Computed values

We ran PBEsol on TaAs (space group I41md) and found that its constant-volume pressure rise per kelvin at 300 K from DFT-PBEsol is 3.41 MPa/K and its absolute value of the mean linear thermal expansion coefficient at 300 K (PBEsol) is 6.1 ppm/K.
We ran r²SCAN+rVV10 on Sr4As2O (space group I4/mmm) and found that its net magnetic moment μ is 0.00 μB/atom.
When AgGaS2 (space group C222) is calculated with r2SCAN, the density ρ is 4.67 g/cm3, the decomposition energy (negative if stable) is 15 meV/atom and the cohesion energy is 3.52 eV per atom. Measurements on AgGaS2 (chalcopyrite, I-42d) find a density of 4.7 g/cm³ (298 K).
When Li4RuRhSi3 (space group P3m1) is calculated with r2SCAN, the atomic volume is 13.3 Å3/atom.
When SiTe (space group Fm-3m) is calculated with r²SCAN+rVV10, the atomic volume is 23.9 Å3/atom.
We ran r²SCAN+rVV10 on Gd3TiBi5 (space group P6_3/mcm) (remark: the magnetic order is undecided) and found that its net magnetic moment μ is 0.79 μB/atom.
We ran HSE06 on Pb2MgWO6 (space group R3) and found that its calculated direct band gap is 4.07 eV.
When RuGaAl (space group I4mm) is calculated with r²SCAN+rVV10, the net magnetic moment μ is 0.00 μB/atom.
We ran r2SCAN on KI5O12 (space group C2) and found that its formation enthalpy is -0.42 eV per atom.
When CaHBr (space group P4/nmm) is calculated with r²SCAN+rVV10, the atomic volume is 19.3 Å3/atom. Experimentally, CaHBr (P4/nmm) has a volume of 19.62 Å³/atom (diffraction).
We ran a relaxation time of 10 fs in r²SCAN with spin-orbit coupling on Cu2MgHfSe4 (space group Pm) (temperature: 600, doping: 20) and found that its maximum n-type power factor at 600 K (τ = 10 fs) is 35.5 μW/(cm K²) and its (S²σ)_max for hole doping (CRTA, τ = 10 fs, T = 600 K) is 23.9 μW/(cm K²).
We ran HSE06 on Na2ZnSiSe4 (space group I-42m) and found that its calculated direct band gap is 3.02 eV.
When SrHf2Se4 (space group P2/m) is calculated with r²SCAN+rVV10, the width of the transparency window above the lowest plasmon is 0.13 eV, the spectral bandwidth of optical hyperbolicity is 0.98 eV, the chroma √(a*² + b*²) is 15, the L* colour parameter is 54, the a* is -3 and the CIE b* is -15.
We ran vdW-DF3-opt2 on IrSiP (space group Pmn2_1) and found that its density ρ is 9.12 g/cm3 and its decomposition energy (negative if stable) is 40 meV/atom.
We ran PBEsol on Lu(H2PO2)3 (space group R-3) and found that its formation enthalpy is -1.49 eV per atom.
When Ba(SCN)2 (space group C2/m) is calculated with r2SCAN, the electronic part of the relative permittivity at the r²SCAN level is 3.10.